compound & space group & case & method & remark & result & lab value \\
\hline
AgInGeS4 & I-4 & - & DD-r²SCANH & - & computed widest DOS gap near the Fermi level EF 3.177 eV; computed energy gap between occupied and unoccupied states 3.177 eV & - \\
KBrF4 & I4/mcm & Cl-on-F substitution, 1/16 substitution & SCAN0 & - & computed widest DOS gap near the Fermi level EF 5.806 eV; computed energy gap between occupied and unoccupied states 5.806 eV & - \\
SnB4O7 & Pmn2_1 & Zn-on-B substitution (site 1 of 2), 1/16 substitution & DD-r²SCANH & doubtful: a hybrid seldom loses a moment, so this one has probably kept a false state from its start & computed widest DOS gap near the Fermi level EF 4.537 eV; computed energy gap between occupied and unoccupied states 0.000 eV; M_tot per cell 0.000 μ_B; maximum local spin moment 0.000 μ_B & - \\
C40 CrSi2 & P6222 & - & PBEsol+U & - & computed widest DOS gap near the Fermi level EF 0.804 eV; computed energy gap between occupied and unoccupied states 0.804 eV & band gap 0.35 eV \\
HfNH & F-43m & As-on-N substitution, As doping level: 12.5% & DFT-HSE06 & - & computed widest DOS gap near the Fermi level EF 2.330 eV; computed energy gap between occupied and unoccupied states 2.330 eV & - \\
HgZn2S2Te & P3m1 & neutral Hg vacancy, 24-atom cell & DFT-r2SCAN & - & computed widest DOS gap near the Fermi level EF 0.982 eV; computed energy gap between occupied and unoccupied states 0.000 eV & - \\
NiTe2V2O10 & P-1 & - & r²SCANh & - & computed widest DOS gap near the Fermi level EF 2.226 eV; computed energy gap between occupied and unoccupied states 2.226 eV; maximum local spin moment 1.680 μ_B & - \\
WO3 & Pm-3m & Cu-on-W substitution, Cu doping level: 6.25% & DFT-HSE06 & - & computed widest DOS gap near the Fermi level EF 1.104 eV; computed energy gap between occupied and unoccupied states 0.319 eV; maximum local spin moment 1.182 μ_B & undoped WO3 (phase not stated): band gap 2.7 eV (indirect, approximate) \\